indium oxide (space group C2/m, no. 12) / N12 / calculated band gap 1.03 eV; vs expt.: In2O3 (Ia-3): band gap 2.95 eV (ceramic, diffuse reflectance)
BaSn (space group R-3m) / LDA / calculated band gap 0.00 eV
Hf-Nb-Ga compound Hf$_2$NbGa$_2$ (space group P4/mbm, no. 127) / r2SCAN / calculated band gap 0.00 eV
chromium nickel fluoride CrNiF$_6$ (space group R-3, no. 148), -2% (0001) biaxial strain / PBEsol / calculated band gap 0.00 eV
Pu2Pd2In (space group P4/mbm) / r2SCAN (remark: not the ground state) / calculated band gap 0.00 eV
Cs3TaSe4 (space group I-42m) / MS-PBEl / calculated band gap 2.59 eV
Co-Cu-Al compound CoCu$_2$Al$_4$ (space group C2/m, no. 12), +3% (001) biaxial strain / PBEsol / calculated band gap 0.00 eV
GeAsSe (space group Pnna), +3% uniaxial strain along [100] / HSE06+D3(BJ) / calculated band gap 2.19 eV
tantalum vanadium boride TaV$_3$B$_4$ (space group Cm, no. 8), ordered variant in Imm2 / PBEsol / calculated band gap 0.00 eV
Ge7Si (space group P-4m2), +2% uniaxial strain along [100], other dimensions held / HSE03 / calculated band gap 0.49 eV
tungsten (space group Cccm, no. 66) / HSE06 / calculated band gap 0.00 eV; vs expt.: W (Im-3m): band gap 0 eV (a metal, no gap)
Nb-Ti-Mo-Co compound NbTiMoCo (space group P4mm, no. 99), lattice fixed to that of HfTiMoCo / PBEsol / calculated band gap 0.00 eV
magnesium scandium aluminum oxide Mg$_4$ScAlO$_7$ (space group P6$_3$/mmc, no. 194) / HSE06 / calculated band gap 5.16 eV
CsKNa$_2$P$_4$Zn$_4$ (space group I4mm, no. 107) / M06-SX / calculated band gap 1.05 eV
Fe7Pd9 (space group I4/mmm), +0.5% biaxial strain in the (110) plane / PBEsol (remark: not the ground state) / calculated band gap 0.00 eV
Pb3AsClBr2 (space group P4/mmm) / r2SCAN+rVV10 / calculated band gap 0.00 eV